Simulation summary

Q: What does r2SCAN+D4 give for trigonal CuCdSeI in P-3m1?
A: The volume per atom is 27.9 A^3/atom.

Task: estimate the rev-vdW-DF2 result for trigonal BiPoI in P-3m1.
Answer: volume per atom 39.7 A^3/atom

Task: estimate the r2SCAN+rVV10 result for monoclinic RbBrCl4 in C2/m.
Answer: volume per atom 30.4 A^3/atom

Task: estimate the r2SCAN+rVV10 result for trigonal Y2PI2 in P-3m1.
Answer: volume per atom 30.5 A^3/atom

Q: What does DFT-r2SCAN give for tetragonal YZrNbH3 in P4/nmm?
A: The volume per atom is 13.0 A^3/atom.

Q: What does DFT-r2SCAN give for double perovskite Cs2NaInF6?
A: The volume per atom is 17.6 A^3/atom.
In the lab, Cs2NaInF6 (Fm-3m) shows a volume of 17.65 Å³/atom (diffraction).

Task: estimate the r2SCAN+rVV10 result for monoclinic Cs2GeBrCl3 in Cm.
Answer: volume per atom 35.0 A^3/atom

Q: What does DFT-r2SCAN give for IrO2Cl in Cmcm?
A: The volume per atom is 17.1 A^3/atom.

Q: What does DFT-PBE give for BaRhBi3 in I4mm?
A: The volume per atom is 30.9 A^3/atom.

Task: estimate the r2SCAN+rVV10 result for thenardite (Na2SO4) in Fddd.
Answer: volume per atom 12.2 A^3/atom
In the lab, it shows a volume of 12.67 Å³/atom (diffraction).

Q: What does vdW-DF3-opt2 give for rhombohedral Li4AuH3 in R-3m?
A: The volume per atom is 10.0 A^3/atom.

Task: estimate the r2SCAN+D4 result for cubic As2O3Te2Cl8 in P-43m.
Answer: volume per atom 29.9 A^3/atom

Q: What does r2SCAN+rVV10 give for hexagonal Lu2CBi in P6_3/mmc?
A: The volume per atom is 20.6 A^3/atom.

Q: What does r2SCAN+rVV10 give for orthorhombic HfB in Cmcm?
A: The volume per atom is 12.8 A^3/atom.

Q: What does DFT-HSE06 give for monoclinic ZnGaGeP3 in Cm?
A: The volume per atom is 20.2 A^3/atom.

Q: What does DFT-HSE06 give for triclinic CuCdSi3As5 in P1?
A: The volume per atom is 21.9 A^3/atom.

Q: What does DFT-r2SCAN give for monoclinic Rb3MoN3 in C2/m?
A: The volume per atom is 22.4 A^3/atom.

Q: What does DFT-r2SCAN give for trigonal ordered Sn0.5Si0.5F3 in P3?
A: The volume per atom is 13.5 A^3/atom.

Q: What does DFT-r2SCAN give for orthorhombic Ca3Y(BO3)3 in Amm2?
A: The volume per atom is 12.1 A^3/atom.

Q: What does r2SCAN+rVV10 give for rhombohedral LuCrSe3 in R3c?
A: The volume per atom is 23.1 A^3/atom.

Q: What does DFT-r2SCAN give for tetragonal CaIr2Si2 in I4/mmm?
A: The volume per atom is 16.7 A^3/atom.

Task: estimate the DFT-r2SCAN result for orthorhombic CaMgAg in Pnma.
Answer: volume per atom 24.8 A^3/atom

Task: estimate the DFT-r2SCAN result for CaAgSn in Pnma.
Answer: volume per atom 24.6 A^3/atom

Task: estimate the r2SCAN+U result for Rb2KCoF6 in Immm.
Answer: volume per atom 17.2 A^3/atom

Task: estimate the r2SCAN+U result for CoInO3 in R3c.
Answer: volume per atom 10.3 A^3/atom

Q: What does DFT-HSE06 give for KLi2As in Pmmn?
A: The volume per atom is 23.2 A^3/atom.

Task: estimate the DFT-r2SCAN result for monoclinic K2Ti4O9 in C2/m.
Answer: volume per atom 13.3 A^3/atom

Task: estimate the DFT-r2SCAN result for AgO in Pm-3m.
Answer: volume per atom 13.2 A^3/atom
As measured, AgO (C2/c) has a volume of 13.33 Å³/atom (diffraction).

Q: What does DFT-PBE give for cubic NaBa in Pm-3m?
A: The volume per atom is 51.7 A^3/atom.

Task: estimate the r2SCAN+rVV10 result for antifluorite K2Se.
Answer: volume per atom 37.0 A^3/atom
Experimentally, it has a volume of 37.69 Å³/atom (diffraction).

Q: What does r2SCAN+D4 give for monoclinic GaICl4 in C2/c?
A: The volume per atom is 32.3 A^3/atom.

Q: What does r2SCAN+rVV10 give for YbBr2 in Pnnm?
A: The volume per atom is 31.7 A^3/atom.
When it is measured, the volume is 33.46 Å³/atom (diffraction).